crystal	symmetry	case	method	remark	computed VBM–CBM gap [eV]	measured
MgGdAg(10-10)	#189	6.6 Å film	PBEsol+SOC	not the ground state	0.0	-
gamma-H4NI	-	-	HSE06+D3	-	4.8	-
HgZn2S3	Imm2	(100) surface, 5.8 Å film	EV93	-	2.0	-
Au3CuIn(001)	#14	8.3 Å film	r²SCAN	-	0.0	-
MnFePtNi3	#99	-	HSE	-	0.0	-
MgYPt4Al2	-	slab model of the (11-20) surface, about 9 Å thick (on the ordered crystal's own axes)	HISS	-	0.0	-
V2Ni3(100)	#63	19.0 Å film	HSE	-	0.0	-
Ag2CdSiS4(100)	#121	13.8 Å film	HSE	-	1.7	bulk Ag2CdSiS4 (Pmn21): band gap = 2.56 eV (powder, diffuse reflectance)
RhAl6Ge2(10-10)	#189	11.6 Å film	HSE	-	0.0	-
Hf2Mo3Si4	P21/c	(010) surface, 10.0 Å film	HSEsol	-	0.0	-
scrutinyite-type stannic oxide	-	-	DSH	-	4.1	SnO2 (Pbcn): band gap = 3.74 eV (film, optical transmission)
cesium tetrafluoroantimonate(III)	#5	-	LDA	doubtful: it relaxed to a cell whose proportions differ from the given one's by over 8%	4.2	-